With HSE06 hybrid DFT, we obtain for HfNa2SeO6 (R-3, rhombohedral) an atomic volume of 11 Å^3/atom.
With DFT-LDA, we obtain for Cd7STe6 (R-3m, rhombohedral) an atomic volume of 26 Å^3/atom.
With PET-OMat-S (machine-learned potential), we obtain for rock-salt SnTe an atomic volume of 33 Å^3/atom. Experiment gives it a volume of 31.45 Å³/atom (diffraction).
With DFT (PBEsol), we obtain for ZnAgCuSiS4 (I-4, tetragonal) an atomic volume of 19 Å^3/atom.
Calculations on AlAgSc (P-6m2, hexagonal) with r2SCAN meta-GGA yield an atomic volume of 19 Å^3/atom.
With r2SCAN meta-GGA, we obtain for SrPdH6 (R-3m) (-2.25% uniaxial strain along [0001]) an atomic volume of 10 Å^3/atom.
Calculations on ZnAl2Se4 (I-42m) (-2% biaxial strain in the (110) plane) with DFT (PBEsol) yield an atomic volume of 23 Å^3/atom. In experiments on unstrained ZnAl2Se4 (I-4), the volume is 23.58 Å³/atom (diffraction).
With r2SCAN meta-GGA, we obtain for Al2In2AsBi3 (Pmm2, orthorhombic) an atomic volume of 33 Å^3/atom.
Calculations on ZrMgP2 (R-3m, rhombohedral) with r2SCAN meta-GGA yield an atomic volume of 19 Å^3/atom.
With HSE06 hybrid DFT, we obtain for Ni5Ta (Cmmm, orthorhombic) an atomic volume of 11 Å^3/atom.
Calculations on AgMnInTe3 (P1) (+3% biaxial strain in the (100) plane) with DFT (PBEsol) yield an atomic volume of 32 Å^3/atom.
Calculations on SrSn4Se2S3 (Immm) with r2SCAN meta-GGA yield an atomic volume of 26 Å^3/atom.
With optPBE-vdW, we obtain for ZrMnAg2Se4 (Fmm2, orthorhombic) an atomic volume of 28 Å^3/atom.
With SCAN+rVV10, we obtain for low quartz (SiO2) an atomic volume of 12 Å^3/atom. When SiO2 (P3221) is measured, the volume is 12.56 Å³/atom (diffraction).
Calculations on PbGe2Si2 (Imm2, orthorhombic) with HISS yield an atomic volume of 24 Å^3/atom.
Calculations on La2CuSiAl6 (P4mm, tetragonal) with DFT (PBEsol) yield an atomic volume of 19 Å^3/atom.